Calculated properties

Calculations on Cs4Li3MgBiTe3 in C2/m with HSE06+D3 yield a theoretical min. direct gap of 2.13 eV, a theoretical E_gap with SO coupling of 1.64 eV, a mass density of 4.90 g/cm³ and an E_compound − E_competing phases of 22 meV atom⁻¹.

With r2SCANh, we obtain for Li5TiN3 in Imm2 a theoretical min. direct gap of 4.42 eV, a mass density of 2.46 g/cm³ and an E_compound − E_competing phases of 6 meV atom⁻¹. Experimentally, Li5TiN3 (cubic, Ia-3) has a density of 2.42 g/cm³ (X-ray).

Calculations on LiAsTeO6 in R3 with DFT-HSE06 yield a theoretical min. direct gap of 3.25 eV and a theoretical E_gap with SO coupling of 3.21 eV.

Calculations on magnesium titanium oxide (Mg3Ti2O7) in Cmc21 with DFT-HSE06 yield a theoretical min. direct gap of 4.56 eV.

With DFT-HSE06, we obtain for calcium magnesium selenide (CaMgSe2) in R-3m a theoretical min. direct gap of 3.63 eV and a theoretical E_gap with SO coupling of 3.24 eV.

Calculations on NaSr4GaAs2Te3 in P21/c with DFT-HSE06 yield a theoretical min. direct gap of 1.90 eV and a theoretical E_gap with SO coupling of 1.75 eV.

Calculations on BaCa(O2)2 in P21/c with DFT-HSE06 yield a theoretical min. direct gap of 4.22 eV and a theoretical E_gap with SO coupling of 3.89 eV.

With DFT-HSE06, we obtain for potassium sodium ruthenium oxide (K3NaRu2O8) in C2/c a theoretical min. direct gap of 2.59 eV.

With HSE06+D3, we obtain for SiH in P-3m1 a theoretical min. direct gap of 2.80 eV and a mass density of 1.57 g/cm³.

With DFT-HSE06, we obtain for tantalum oxide (Ta2O5) in P2/m a theoretical min. direct gap of 4.25 eV. As measured, Ta2O5 (Amm2) has a band gap of 4.0 eV (powder, diffuse reflectance).

With DFT-HSE06, we obtain for nickel tin fluoride (NiSnF8) in P-1 a theoretical min. direct gap of 3.40 eV and a theoretical E_gap with SO coupling of 3.40 eV.

With DFT-HSE06, we obtain for gallium aluminum oxide (Ga4Al2O9) in C2/m a theoretical min. direct gap of 4.83 eV, a theoretical E_gap with SO coupling of 4.79 eV and an E_compound − E_competing phases of 2 meV atom⁻¹.